Simulation summary

| crystal | symmetry | system | theory | remark | result | experiment |
|---|---|---|---|---|---|---|
| monoclinic InGa2Se2S | Cm, No. 8 | two-dimensional structure, 2-layer slab | DFT (LDA) | - | calculated electronic band gap 1.25 eV | - |
| MgZn3S4 | P3m1 | (11-20) surface, 5.7 Å film | PET-MAD-S 1.6 (machine-learned potential) | - | γ_surf 0.55 J/m² | - |
| monoclinic ordered Sb2Te1.5Se1.5(010) surface | Cm, No. 8 | 8.3-Å-thick slab | MACE-MPA-0 (machine-learned potential) | - | γ_surf 0.19 J/m² | - |
| Cs2O | R-3m | (11-20) surface, 10.7 Å film | HSE06@PBE | - | VBM depth below vacuum 3.21 eV | - |
| GaN | - | (10-10)-oriented slab, around 11 angstroms thick, outermost gallium swapped out for indium | DFT-PBE | - | mean nearest-neighbour (NN) spacing 1.964 Å; z_max − z_min of the atomic positions 9.579 Å; nearest-neighbour distance from a substitution site to the rest of the slab 2.073 Å | - |
| rhombohedral ordered PdTe0.25S1.75 | R3, No. 146 | - | DFT-PBE | - | ρ 5.769 g/cm^3; mean nearest-neighbour (NN) spacing 2.255 Å; length of lattice vector a 8.587 Å; lattice parameter c 10.52 Å; mean bond length at the Te site for 4-fold coordination 2.575 Å; mean bond length at the S site for 4-fold coordination 2.450 Å | - |
| monoclinic NaAgO2(100) surface | C2/m, No. 12 | 8.4-Å-thick slab | DFT-PBEsol | - | CBM depth below vacuum 4.85 eV | - |
| monoclinic BaSeS3(001) surface | P2_1/m, No. 11 | 20.4-Å-thick slab | PBE+D3(BJ) | - | VBM depth below vacuum 4.64 eV | - |
| trigonal Mg3MnZn2O6 | P3m1, No. 156 | neutral Mg-on-Zn antisite defect (site 2 of 2), 36-atom supercell, elemental reference states | DFT-r2SCAN | not the ground state; doubtful: it includes the strain energy of another functional's geometry | formation energy E_f -2.49 eV | - |
| rutile MgF2(110) surface | - | 9.8-Å-thick slab | PBE0 | - | calculated direct band gap 8.844 eV | bulk MgF2 (P42/mnm): band gap = 12.2 eV |
| cubic Mg3Sb2P4 | P-43m, No. 215 | - | r2SCAN+rVV10 | - | density of electronic states g(E) within roughly 0.4 eV on either side of the Fermi level 0.226 states/eV per atom | - |
| monoclinic ordered Hf0.4Zr0.6N | C2/m, No. 12 | - | DFT-PBE | - | density of electronic states g(E) within roughly 0.4 eV on either side of the Fermi level 0.328 states/eV per atom | - |
| tetragonal AlScGaN3 | I4mm, No. 107 | - | DFT-PBEsol | - | mean atomic volume 9.7 A^3/atom | - |
| trigonal ordered Si0.5Ge0.5(11-20) surface | P3m1, No. 156 | slab thickness 4.0 Å, H-passivated | PET-OMAD-S (machine-learned potential) | - | surface energy γ relative to the bulk crystal and gas-phase H2 0.214 J/m² | - |
| monoclinic K2Se3 | Cc, No. 9 | neutral Se monovacancy (5-fold site), 30-atom cell, K-rich growth conditions | DFT-r2SCAN | - | formation energy E_f -0.67 eV | - |
| ReSTe | F-43m | - | DFT-PBE | - | length of lattice vector a 10.18 Å; ρ 8.708 g/cm^3; mean nearest-neighbour (NN) spacing 2.506 Å; minimum atomic pair distance r_min 2.343 Å | a = 10.057 Å (diffraction) |